When Au3 F2 S1 (space group Immm, No. 71) (+1.6% uniaxial strain along [100]) is calculated with r2SCAN+D3(BJ), the a is 3.592 Å, the b is 4.681 Å, the c-axis length is 11.91 Å, the ρ_calc is 10.96 g/cm^3, the mean NN distance is 2.270 Å and the minimum first-shell distance around S is 2.340 Å. We ran PBEsol on Al1 As1 Ga2 P2 (space group P-3m1, No. 164) and found that its a is 3.601 Å, its c-axis length is 9.111 Å, its ρ_calc is 4.922 g/cm^3, its mean NN distance is 2.547 Å, its minimum first-shell distance around Ga is 2.518 Å and its longest center-to-vertex distance in the Ga coordination polyhedron is 2.675 Å. We ran r2SCAN on In1 Mg2 Rh4 Ti1 (space group P4/mmm, No. 123) and found that its a is 4.369 Å, its c-axis length is 6.294 Å, its ρ_calc is 8.612 g/cm^3 and its mean NN distance is 2.673 Å. When Mg1 O1 Sc3 (space group Pm-3m, No. 221) is calculated with r2SCAN, the a is 4.479 Å, the ρ_calc is 3.237 g/cm^3, the mean NN distance is 2.425 Å, the minimum first-shell distance around Sc is 2.240 Å and the longest center-to-vertex distance in the Sc coordination polyhedron is 2.240 Å. When unstrained Ge1 Ni2 (NiAs type, P63/mmc) is measured, a = 3.95, c = 5.04 Å. When Ge1 Ni2 (space group P6_3/mmc, No. 194) (-1% biaxial strain in the (0001) plane) is calculated with r2SCAN, the a is 3.940 Å, the c-axis length is 5.069 Å, the ρ_calc is 9.261 g/cm^3, the mean NN distance is 2.361 Å, the minimum first-shell distance around Ge is 2.275 Å and the longest center-to-vertex distance in the Ge coordination polyhedron is 2.604 Å. When Au2BrI (space group P-421m) (-0.5% uniaxial strain along [110]) is calculated with r2SCAN+D3(BJ), the a is 4.237 Å, the c-axis length is 13.28 Å, the ρ_calc is 8.369 g/cm^3, the mean NN distance is 2.520 Å, the minimum first-shell distance around I is 2.613 Å and the longest center-to-vertex distance in the I coordination polyhedron is 2.613 Å. We ran r2SCAN on Ti5Ru (space group Cmmm) (+3% uniaxial strain along [100]) and found that its a is 4.660 Å, its b is 13.84 Å, its c-axis length is 3.069 Å, its ρ_calc is 5.712 g/cm^3, its mean NN distance is 2.672 Å and its minimum first-shell distance around Ru is 2.528 Å. When Al6 As1 P3 Sb2 (space group P3m1, No. 156) (+0.5% uniaxial strain along [0001]) is calculated with r2SCAN, the a is 4.041 Å, the c-axis length is 20.16 Å, the ρ_calc is 3.338 g/cm^3, the mean NN distance is 2.453 Å, the minimum first-shell distance around Sb is 2.573 Å and the longest center-to-vertex distance in the Sb coordination polyhedron is 2.672 Å. Measurements on Ca1 Mg2 N2 (P-3m1) find a = 3.54, c = 6.091 Å. When Ca1 Mg2 N2 (space group P-3m1, No. 164) is calculated with r2SCAN, the a is 3.530 Å, the c-axis length is 6.058 Å, the ρ_calc is 2.964 g/cm^3, the mean NN distance is 2.212 Å, the minimum first-shell distance around N is 2.114 Å and the longest center-to-vertex distance in the N coordination polyhedron is 2.253 Å. We ran r2SCAN on ordered Mg0.4Zn0.6S0.2Te0.8 (space group R3m, No. 160) (+1.5% biaxial strain in the (11-20) plane) and found that its a is 4.347 Å, its c-axis length is 53.62 Å, its ρ_calc is 4.527 g/cm^3, its mean NN distance is 2.610 Å, its minimum first-shell distance around S is 2.473 Å and its longest center-to-vertex distance in the S coordination polyhedron is 2.603 Å. When V3 W2 (space group Fmmm, No. 69) is calculated with r2SCAN, the a is 4.330 Å, the b is 4.337 Å, the c-axis length is 15.13 Å, the ρ_calc is 12.17 g/cm^3, the mean NN distance is 2.636 Å and the average distance from W to its 8 nearest neighbors is 2.646 Å. When Ba4 O3 (space group P-43m, No. 215) is calculated with HSE06, the a is 6.050 Å, the ρ_calc is 4.479 g/cm^3, the mean NN distance is 2.564 Å, the minimum first-shell distance around Ba is 2.564 Å and the longest center-to-vertex distance in the Ba coordination polyhedron is 2.564 Å. When SnIn4Se7 (space group P-3m1) is calculated with r2SCAN+rVV10, the a is 3.998 Å, the c-axis length is 22.26 Å, the ρ_calc is 6.096 g/cm^3 and the mean NN distance is 2.751 Å. We ran r2SCAN on Al2 C4 Mo3 Ta3 (space group P-3m1, No. 164) and found that its a is 3.074 Å, its c-axis length is 18.78 Å, its ρ_calc is 10.07 g/cm^3 and its mean NN distance is 2.258 Å. When B1 Cu1 Se2 (space group C2/m, No. 12) is calculated with r2SCAN, the a is 10.10 Å, the b is 7.262 Å, the c-axis length is 4.067 Å, the ρ_calc is 5.196 g/cm^3, the mean NN distance is 2.056 Å and the lattice parameter β (conventional cell) is 95.25 deg. We ran r2SCAN on Ag2 Ge1 Hg1 Te4 (space group I-4, No. 82) and found that its a is 6.421 Å, its c-axis length is 12.54 Å, its ρ_calc is 6.416 g/cm^3 and its mean NN distance is 2.694 Å. We ran r2SCAN on As1 B4 P1 Sb2 (space group Amm2, No. 38) (-1.5% biaxial strain in the (010) plane) and found that its a is 3.446 Å, its b is 7.030 Å, its c-axis length is 9.830 Å, its ρ_calc is 5.476 g/cm^3, its mean NN distance is 2.072 Å and its minimum first-shell distance around Sb is 2.196 Å. As measured, unstrained Nb1 P2 (C2/m) has a density of 5.392 g/cm³ (X-ray). We ran r2SCAN on Nb1 P2 (space group C2/m, No. 12) (+0.5% biaxial strain in the (001) plane) and found that its a is 8.917 Å, its b is 3.311 Å, its c-axis length is 7.547 Å, its ρ_calc is 5.292 g/cm^3, its mean NN distance is 2.466 Å and its minimum first-shell distance around P is 2.202 Å. In experiments on unstrained Cd1 K2 S4 Sn1 (monoclinic), the density is 3.209 g/cm³ (X-ray density). We ran r2SCAN on Cd1 K2 S4 Sn1 (space group I-42m, No. 121) (+1.5% biaxial strain in the (110) plane) and found that its a is 7.823 Å, its c-axis length is 6.864 Å, its ρ_calc is 3.460 g/cm^3, its mean NN distance is 2.666 Å, its minimum first-shell distance around Cd is 2.609 Å and its longest center-to-vertex distance in the Cd coordination polyhedron is 2.613 Å. When Ca1 F6 Pb1 (space group R-3, No. 148) is calculated with r2SCAN (remark: doubtful), the a is 5.522 Å and the c-axis length is 15.37 Å. Measurements on unstrained Se1 V1 (NiAs type, P63/mmc) find a = 3.66, c = 5.95 Å. When Se1 V1 (space group P6_3/mmc, No. 194) (-2.4% biaxial strain in the (0001) plane) is calculated with r2SCAN (remark: not the ground state), the a is 3.698 Å, the c-axis length is 6.321 Å, the ρ_calc is 5.763 g/cm^3, the mean NN distance is 2.656 Å, the minimum first-shell distance around V is 2.656 Å and the longest center-to-vertex distance in the V coordination polyhedron is 3.160 Å. In experiments on unstrained AgGaTe2 (chalcopyrite, I-42d), a = 6.301, c = 11.96 Å (298 K) and the density is 6.05 g/cm³ (X-ray). We ran HSE06 on chalcopyrite AgGaTe2 (+3% biaxial strain in the (110) plane) and found that its a is 6.407 Å, its c-axis length is 12.51 Å, its ρ_calc is 5.606 g/cm^3, its mean NN distance is 2.700 Å, its minimum first-shell distance around Te is 2.661 Å and its longest center-to-vertex distance in the Te coordination polyhedron is 2.858 Å. When HfMoCN (space group Pmn21) is calculated with r2SCAN, the a is 3.078 Å, the b is 5.629 Å, the c-axis length is 5.295 Å, the ρ_calc is 10.87 g/cm^3 and the mean NN distance is 2.183 Å. In the lab, unstrained WS2 (3R, R3m) shows a = 3.162, c = 18.5 Å and a density of 7.73 g/cm³. When 3R-WS2 (space group R3m) (-0.5% uniaxial strain along [11-20]) is calculated with r2SCAN+D3(BJ), the a is 3.170 Å, the c-axis length is 18.57 Å, the ρ_calc is 7.667 g/cm^3, the mean NN distance is 2.402 Å, the minimum first-shell distance around W is 2.402 Å and the longest center-to-vertex distance in the W coordination polyhedron is 2.407 Å. Measurements on O2 Sr1 (tetragonal, I4/mmm) at ambient pressure find a density of 4.78 g/cm³ (298 K). When O2 Sr1 (space group C2/c, No. 15) (at 7.5 GPa) is calculated with PBEsol, the a is 7.288 Å, the b is 3.452 Å, the c-axis length is 7.302 Å, the ρ_calc is 5.188 g/cm^3, the mean NN distance is 1.810 Å and the minimum first-shell distance around O is 1.476 Å. When Co1 Ni3 (space group C2/m, No. 12) is calculated with PBEsol, the a is 4.235 Å, the b is 2.447 Å, the c-axis length is 8.141 Å, the ρ_calc is 9.395 g/cm^3, the mean NN distance is 2.442 Å and the average distance from Ni to its 12 nearest neighbors is 2.451 Å. Measurements on unstrained ZnO (P63mc) find a = 3.252, c = 5.203 Å. Measurements on unstrained ZnO (hexagonal, P63mc) find a density of 5606 kg/m³ (293 K). We ran r2SCAN on wurtzite ZnO (space group P63mc) (+0.8% biaxial strain in the (11-20) plane) and found that its a is 3.251 Å, its c-axis length is 5.273 Å, its ρ_calc is 5.645 g/cm^3, its mean NN distance is 1.980 Å, its minimum first-shell distance around O is 1.980 Å and its longest center-to-vertex distance in the O coordination polyhedron is 1.985 Å. We ran r2SCAN on Ga2Sc2AlN5 (space group R3m) (at 6 GPa) and found that its a is 3.023 Å, its c-axis length is 36.83 Å, its ρ_calc is 5.577 g/cm^3, its mean NN distance is 2.119 Å, its minimum first-shell distance around Ga is 2.099 Å and its longest center-to-vertex distance in the Ga coordination polyhedron is 2.132 Å. We ran r2SCAN on C1 Si7 (space group P-4m2, No. 115) and found that its a is 3.649 Å, its c-axis length is 10.43 Å, its ρ_calc is 2.495 g/cm^3, its mean NN distance is 2.217 Å, its minimum first-shell distance around C is 2.076 Å and its longest center-to-vertex distance in the C coordination polyhedron is 2.076 Å. When AgInTe2O8 (space group C2/m) is calculated with HSE06, the a is 9.084 Å, the b is 5.903 Å, the ρ_calc is 4.814 g/cm^3, the mean NN distance is 1.866 Å, the lattice parameter β (conventional cell) is 94.53 deg and the minimum first-shell distance around Te is 1.787 Å. When Ag2 Mg1 Sn1 Te4 (space group I-4, No. 82) is calculated with HSE06, the a is 6.507 Å, the c-axis length is 12.76 Å, the ρ_calc is 5.342 g/cm^3, the mean NN distance is 2.787 Å, the minimum first-shell distance around Mg is 2.797 Å and the longest center-to-vertex distance in the Mg coordination polyhedron is 2.797 Å. We ran r2SCAN on O8 Pd1 Sr1 V2 (space group P-3, No. 147) and found that its a is 5.131 Å, its c-axis length is 7.038 Å, its ρ_calc is 4.386 g/cm^3 and its mean NN distance is 1.809 Å.